Calculated properties

Formula & Space group & Case & measured & Method & Remark & Result \\
\hline
WMoTe4 & - & sheet, +1% uniaxial strain along a shortest lattice vector & - & PBEsol & - & in-plane lateral strain -0.274 % \\
LiCuHgI$_{4}$ & #16 & - & - & optB88-vdW+U & doubtful & m$_{e}$* 0.22 m_e \\
ZnO & #216 & -1% biaxial strain parallel to (111) & unstrained ZnO (P63mc): volume 11.90 Å³/atom (298 K, diffraction) & RPBE & - & volume per atom 12.7 Å3/atom \\
bcc Fe & - & - & volume 11.76 Å³/atom (298 K, diffraction) & r2SCAN & - & volume per atom 11.7 Å3/atom \\
10H-ZnS & - & - & ZnS (zinc blende, F-43m): band gap 3.68 eV (direct, bulk) & PBE & - & theoretical energy gap 2.23 eV \\
NiAg & #166 & - & - & PBE & - & formation enthalpy 0.28 eV per atom \\
Y$_{2}$GaInN$_{4}$ & #119 & using the Y$_{2}$ScInN$_{4}$ cell parameters & - & MS2 & doubtful & hole effective mass (harmonic mean over directions) 0.626 m_e \\
EuPdIn$_{4}$ & #63 & - & - & PBE+U & - & volume per atom 25.1 Å3/atom \\
KLaHf$_{2}$O$_{6}$ & #38 & - & - & r2SCAN & doubtful: it includes the strain energy of another functional's geometry & formation enthalpy -3.65 eV per atom \\
Al3InN4 & Amm2 & Ima2 order & - & SevenNet-l3i5+D3(BJ) (machine-learned potential) & - & energy difference ΔE with respect to the P$\bar{4}$3m ordered configuration 27.41 meV/atom \\
ordered Ba0.5Sr0.5HfO3 & P4/mmm & 10 GPa & - & PBEsol & - & volume per atom 13.4 Å3/atom \\
zinc-blende ZnSe & F-43m & - & band gap 2.58 eV (sphalerite, at Γ) & GW (G0W0 from PBE) & - & theoretical energy gap 2.14 eV \\
zinc-blende AlP & F-43m & - & smallest direct gap 3.6 eV (298 K) & HSE06 & - & theoretical lowest direct band-gap energy E$_{dir}$ 3.997 eV \\
Ga$_{4}$Se$_{3}$S & #156 & - & - & HSE06@PBE & - & theoretical lowest direct band-gap energy E$_{dir}$ 1.868 eV \\
rutile HfO2 & P42/mnm & - & HfO2 (phase not stated): formation enthalpy -271.5 kcal/mol (298 K) & PBE & - & formation enthalpy -3.60 eV per atom \\
Ti2NbN3 & P-3m1 & +1.5% uniaxial strain along [0001], other dimensions held & - & PBE & - & average distance from each atom to its closest neighbor 2.147 Å; minimum first-shell coordination distance d$_{min}$ of Ti 2.129 Å; longest Ti bond length in the first coordination shell 2.147 Å \\